DFT results

According to PBEsol, MgCu4Sn-type LuMgNi$_4$ has a total magnetic moment per atom of 0.0 μ_B/atom.
At the PBE level, tetragonal SmTiSi (space group P4/nmm) shows a formation enthalpy of -0.6 eV/atom.
According to r2SCAN+U, KNa2Ni3O6 (space group C2/m) has a formation enthalpy of -1.3 eV/atom.
According to r²SCAN, orthorhombic Ac$_2$Cu$_2$O$_5$ (space group Pmmm) has a mass per unit volume of 9.00 g cm⁻³, a ΔE vs. competing phases of -1 meV per atom and a cohesive energy (E$_{coh}$) of 5.57 eV/atom.
At the r2SCAN+D4 level, stibnite-type bismuth sulfide shows a V/N of 25 Å³ per atom. In experiments on Bi2S3 (Pnma), the volume is 25.36 Å³/atom (diffraction).
According to r2SCAN+rVV10, tetragonal PdHf$_2$Te$_2$ (space group I4/mmm) (remark: the magnetic order is undecided) has a total magnetic moment per atom of 0.0 μ_B/atom.
At the r²SCAN level, orthorhombic WNiIr$_2$ (space group Cmcm) shows a bulk modulus B of 325 GPa.
At the HSE06 level, hexagonal SrAgAs (space group P6$_3$/mmc) shows a calculated smallest direct gap of 0.36 eV.
According to PBE, cubic Fe$_2$CoRh (space group Fm-3m) has a V/N of 13 Å³ per atom.
According to r2SCAN+U, monoclinic LiNi$_3$FeO$_5$ (space group Cm) has a V/N of 9 Å³ per atom.
According to r²SCAN, tetragonal CsTlOF$_2$ (space group P4/mmm) has a V/N of 18 Å³ per atom.
According to the RPA on formation and cohesion (on PBEsol's orbitals), hexagonal Laves phase MoBe$_2$ has a formation energy from exact exchange plus RPA correlation (EXX+RPA) of -0.31 eV/atom and an atomisation energy per atom within the random phase approximation (RPA) of 4.57 eV/atom.